According to MACE-MPA-0+D3(BJ) (machine-learned potential), MgN$_{2}$Zr (space group No. 166) (under biaxial strain of -2% in the (0001) plane) has a mean atomic volume of 11 Å^3/atom. According to PET-OMAD-S (machine-learned potential), Cu2HgBr3I (space group P1) has a mean atomic volume of 28 Å^3/atom. According to SOGGA11, CrN$_{2}$ (chromium dinitride) (space group No. 194) has a mean atomic volume of 8 Å^3/atom. According to DFT (LDA), La$_{3}$P$_{2}$Te (space group No. 71) has a mean atomic volume of 28 Å^3/atom. According to vdW-DF, PtRh (space group No. 141) has a mean atomic volume of 16 Å^3/atom. According to AM05+SOC, CsH$_{6}$IrSr (space group No. 216) has a mean atomic volume of 15 Å^3/atom. According to BEEF-vdW, wolframite-type indium orthovanadate (under biaxial strain of +3% in the (001) plane) has a mean atomic volume of 12 Å^3/atom. When unstrained InVO4 (Cmcm) is measured, the volume is 13.53 Å³/atom (diffraction). At the r²SCAN+rVV10 level, ordered Mg$_{0.25}$Hg$_{0.75}$Te (space group No. 215) shows a mean atomic volume of 35 Å^3/atom. At the hybrid DFT (HSE06) level, Na$_{2}$SScSe$_{3}$Y (space group No. 6) shows a mean atomic volume of 24 Å^3/atom. According to DFT (r2SCAN), AuBa$_{2}$N (space group No. 166) has a mean atomic volume of 28 Å^3/atom. According to DFT (r2SCAN), B$_{6}$Hf$_{2}$Sc (space group No. 191) has a mean atomic volume of 10 Å^3/atom. According to HSE12s, Mn2RhB2 (space group Cmmm) (remark: doubtful) has a mean atomic volume of 11 Å^3/atom.